DFT results

KLaO6Ru2 (space group No. 123) | SevenNet-l3i5 (machine-learned potential) | average volume per atom: 12.7 Å³/atom
AsGa2N (space group No. 115) | PBE | average volume per atom: 17.1 Å³/atom
CdInSeTe (space group No. 123), +3% uniaxial strain along [110] | CHGNet 0.3.0 (machine-learned potential) | energy difference ΔE with respect to the unstrained lattice: -1.631 meV atom⁻¹ | axial stress under uniaxial loading (tensile positive): -0.348 GPa
MgRuSnZr (space group No. 216) | PBEsol | crystallographic density Dx: 7.684 g/cm^3 | mean distance to the closest neighbouring atom: 2.866 Å | a: 6.618 Å | average of the 8 shortest interatomic distances from the Sn site: 2.866 Å
S3SeSnTi, 2D form, +1% biaxial strain in its plane | LDA | work function Φ: 6.17 eV
AgCr2CuSe4 (space group No. 8), +3% biaxial strain in the (001) plane, other dimensions held | PBE | maximum site-projected spin moment: 2.785 Bohr magnetons
antifluorite Li2Te (space group Fm-3m), at 0.5 GPa | RPBE | average electron effective mass: 0.37 mₑ
ordered CdS0.5Se0.5 (space group No. 8), +4.5% shear strain between [100] and [010] | Stillinger-Weber (force field) | energy difference ΔE with respect to the unstrained lattice: 5.638 meV atom⁻¹ | shear component of the stress tensor: 1.532 GPa
hexagonal Cl3La (space group No. 176) | GW (G₀W₀@PBE) | theoretical Eg (direct): 7.115 eV [measured: band gap = 7.0 eV]
CoIrNiSi6 (space group No. 44) | MACE-MPA-0 (machine-learned potential) | incompressibility: 171 GPa
IKPtS6 (space group No. 149), -1.5% biaxial strain in the (10-10) plane | MACE-MPA-0 (machine-learned potential) | average volume per atom: 29.5 Å³/atom
CHf3N2 (space group No. 71) | PBEsol | average volume per atom: 11.6 Å³/atom
Al4IrPt3 (space group No. 146), +2% uniaxial strain along [0001] | PET-MAD-S 1.6 (machine-learned potential) | energy difference ΔE with respect to the unstrained lattice: 3.691 meV atom⁻¹ | axial stress under uniaxial loading (tensile positive): 3.977 GPa
B2 CoHf | r2SCAN | Poisson's ratio (Voigt–Reuss–Hill average): 0.266 | longitudinal wave speed cL in a polycrystal: 4.630 km s⁻¹ | isotropic aggregate VS: 2.615 km s⁻¹ | Debye temperature from elastic constants: 345.0 K
TaNb (space group R-3m) | PBE | crystallographic density Dx: 12.14 g/cm^3 | mean distance to the closest neighbouring atom: 2.916 Å | a: 2.916 Å | unit-cell edge length c: 15.26 Å | average of the 12 shortest interatomic distances from the Ta site: 2.983 Å
HfSe2Te2W (space group No. 187), -2% uniaxial strain along [11-20] | r²SCAN+D3(BJ) | density of states within about 0.2 eV of the Fermi energy: 0.276 states/eV per atom | energy difference ΔE with respect to the unstrained lattice: 1.786 meV atom⁻¹ | axial stress under uniaxial loading (tensile positive): -0.575 GPa